Calculations on RaMgPH (P3m1) ((0001) biaxial strain, ε = +0.5%) with HSEsol yield a cell volume per atom of 22.0 Å³/atom.
Calculations on Li4RaSb2 (R-3m) with PBEsol+SOC yield a cell volume per atom of 24.9 Å³/atom.
Calculations on ScN (P42/mnm) with DFT-HSE06 yield a cell volume per atom of 14.8 Å³/atom. Experimentally, ScN (Fm-3m) has a volume of 11.46 Å³/atom (diffraction).
With DFT-PBEsol, we obtain for LiRbS (P42/mmc) a cell volume per atom of 29.3 Å³/atom. As measured, LiRbS (P4/nmm) has a volume of 23.67 Å³/atom (diffraction).